PbSbS₂Br (space group C2/m), uniaxial strain ε = -1% along [100]
functional: DFT (PBEsol)
minimum optical phonon frequency ω_min at the Γ point (imaginary modes negative): 19.20 cm^-1

lautite (CuAsS), biaxially strained by +2% in the (001) plane
functional: DFT-LDA
volume: 18.7 Å^3/atom
lab value: unstrained CuAsS (Pnma): volume = 19.35 Å³/atom (298 K, diffraction)

SnBr2 (space group Pnma)
functional: rev-vdW-DF2
remark: doubtful
harmonic mean of the directional hole effective masses: 0.860 m_e

HfCaAsBr (space group Pmm2), at the lattice parameters of CaTiAsBr
functional: DFT (PBEsol)
mean density of states in a window of roughly ±0.2 eV centred on EF: 0.605 states/eV per atom
average vF: 5.459 10⁵ m/s